[r2SCAN+rVV10] Na2PdS2 in Cmc21: hole eff. mass (directional harmonic avg.) = 1.660 m0
[PBEsol+DMFT] ScZn2NiB in P4/mmm: calculated energy band gap = 0.00 eV
[PBEsol+D3(BJ)] Al₂ZnSe₄ in P4̄2m: calculated lowest direct bandgap = 2.020 eV [observed: Al2ZnSe4 (I-4): band gap 3.52 eV (13 K, optical energy gap)]
[PET-MAD-S 1.6 (machine-learned potential)] Sn₂Ag in C2/m: atomic volume = 23.4 Å3/atom
[DFT-PBEsol] ZnLa2N2 in I4/mmm: density of states within about 0.4 eV of the Fermi energy = 0.356 states/eV per atom, highest phonon frequency at q = 0 for the cell used in the calculation = 518.1 1/cm
[PET-OMat-S (machine-learned potential)] ZrTiAu in I4mm: formation energy from the elements = -0.41 eV atom⁻¹
[DFT-PBEsol] ordered Sn₀.₅Ge₀.₂Si₀.₃ in Imm2: density of states within about 0.2 eV of the Fermi energy = 0.127 states/eV per atom, G_H = 27.54 GPa, isotropic Young's modulus in the Voigt–Reuss–Hill (VRH) scheme = 71.02 GPa, Hill-averaged Poisson ratio = 0.290, empirically estimated Vickers hardness = 4.158 GPa, polycrystalline longitudinal elastic wave velocity v_l = 4.320 km/s
[r2SCAN+D3(BJ)-ATM] PdNaCsH₂ in I4mm, -0.75% equibiaxial strain in (001): E_strained − E_unstrained = 0.306 meV atom⁻¹, avg. in-plane stress (+ = tension) = -0.303 GPa